Calculated properties

DFT-HSE06 gives MgSeO4 (Cmcm) a calculated least direct gap of 5.45 eV. DFT-r2SCAN gives Eu3(PO4)2 (R-3m) a largest atomic moment of 6.82 μB, a magnetisation of 1.48 T and a lead of parallel spins over the best other order of 2 meV per magnetic atom. r2SCAN+U gives NiMoO4(OH) (P-1) (remark: the magnetic order is undecided) a magnetic moment of 0.1 μB/atom. DFT-r2SCAN predicts that ZrTaC2 (R-3m) has a bulk modulus of 284 GPa. G0W0 from r2SCAN predicts that α-SnS (Pnma) has a least direct gap by G0W0 from r2SCAN of 1.88 eV and an excess of the least direct gap over the band gap by G0W0 from r2SCAN of 0.30 eV. When SnS (Pnma) is measured, the smallest direct gap is 1.39 eV (alpha-SnS, orthorhombic Pnma, single crystal, 27 K, spectroscopic ellipsometry). DFT-r2SCAN predicts that BaAl2Te4 (P4/nbm) has a density of 4.62 g/cm³, an energy above competing phases of -72 meV/atom and a cohesive energy of 3.70 eV/atom. r2SCAN+U+rVV10 predicts that monoclinic V2O3 has a volume of 10 Å³/atom. Measurements on it find a volume of 10.01 Å³/atom (diffraction). r2SCAN+rVV10 gives CuCl2 (Cc) a density of 3.67 g/cm³, an energy above competing phases of 32 meV/atom and a cohesive energy of 3.02 eV/atom. Experiment gives CuCl2 (C2/m) a cohesive energy of 2.85 eV per atom (heats of formation). Experiment gives CuCl2 (phase not stated) a density of 3.4 g/cm³ (monoclinic). DFT-r2SCAN predicts that NaLaSn (Pnma) has a calculated band gap of 0.0 eV. r2SCAN+rVV10 predicts that Zr2TeBr6 (C2/m) has a magnetic moment of 0.0 μB/atom. r2SCAN+U predicts that Ac4NiPdO8 (Cmmm) has a volume of 15 Å³/atom. DFT-r2SCAN predicts that Lu4BiO4Br (Imma) has a magnetic moment of 0.0 μB/atom.